Simulation summary

When SrY₂Te₄ (P2/m, monoclinic) is calculated with r2SCAN+rVV10, the atomic volume is 36.5 A^3/atom.
When phosphonitrile chloride (Cmc2₁, orthorhombic) is calculated with r2SCAN+D4, the atomic volume is 23.2 A^3/atom. Measurements on PNCl2 (Pnma) find a volume of 22.48 Å³/atom (120 K, diffraction).
We ran DFT (PBEsol) on CsAu₃ (R-3m, rhombohedral) and found that its atomic volume is 30.4 A^3/atom.
We ran r2SCAN meta-GGA on NdScNiAs₂ (P6₃mc, hexagonal) and found that its atomic volume is 19.8 A^3/atom.
When Li₄CuBeSi₂ (P-6m2, hexagonal) is calculated with r2SCAN meta-GGA, the atomic volume is 14.4 A^3/atom.
We ran r2SCAN+rVV10 on La₃Ge₃Br₂ (C2/m, monoclinic) and found that its atomic volume is 27.2 A^3/atom. In experiments on La3Ge3Br2 (C2/m), the volume is 27.17 Å³/atom (diffraction).
We ran r2SCAN meta-GGA on Th4MoRuC4 (Cmmm) and found that its atomic volume is 18.6 A^3/atom.
We ran r2SCAN meta-GGA on SrAg₄Cd (P-6m2, hexagonal) and found that its atomic volume is 22.3 A^3/atom.
We ran r2SCAN meta-GGA on platinum digermanide (Pnnm, orthorhombic) and found that its atomic volume is 17.8 A^3/atom. When it is measured, the volume is 17.39 Å³/atom (diffraction).
We ran r2SCAN+rVV10 on Pt2Ge (I4/mmm) and found that its atomic volume is 16.4 A^3/atom.
We ran r2SCAN+rVV10 on LiTlHPO₃ (C2, monoclinic) and found that its atomic volume is 13.5 A^3/atom. In experiments on it, the volume is 13.84 Å³/atom (diffraction).
We ran r2SCAN meta-GGA on CaNiAsH (P3m1, trigonal) and found that its atomic volume is 14.8 A^3/atom.
We ran r2SCAN meta-GGA on thallium(I) hexafluorosilicate (Fm-3m, cubic) and found that its atomic volume is 16.7 A^3/atom.
When SrCuAsN (P4/nmm, tetragonal) is calculated with r2SCAN meta-GGA, the atomic volume is 17.1 A^3/atom.
When Pt2BeZn (P4/mmm) is calculated with DFT (PBE), the atomic volume is 13.1 A^3/atom.
We ran r2SCAN+rVV10 on LiSrBi (Pnma, orthorhombic) and found that its atomic volume is 28.6 A^3/atom.
When LiCu₃Ga₂ (P-3m1, trigonal) is calculated with r2SCAN meta-GGA, the atomic volume is 12.7 A^3/atom.
When Nowotny–Juza lithium zinc phosphide is calculated with r2SCAN+rVV10, the atomic volume is 15.3 A^3/atom. Measurements on it find a volume of 16.08 Å³/atom (diffraction).
We ran optB86b-vdW on K2MgCl4 (I4/mmm) and found that its atomic volume is 26.8 A^3/atom.
When RbPN2 (I-42d) is calculated with r2SCAN+rVV10, the atomic volume is 13.0 A^3/atom.
When barium monosilicide (Cmcm, orthorhombic) is calculated with r2SCAN meta-GGA, the atomic volume is 31.6 A^3/atom. In the lab, BaSi (Cmcm) shows a volume of 30.97 Å³/atom (diffraction).
We ran r2SCAN+rVV10 on NaAgSe (P4/nmm, tetragonal) and found that its atomic volume is 21.2 A^3/atom.
We ran vdW-DF-cx on niobium dioxide bromide (Ama2, orthorhombic) and found that its atomic volume is 17.4 A^3/atom.
When Li3AgB4 (P-6m2) is calculated with r2SCAN+rVV10, the atomic volume is 10.6 A^3/atom.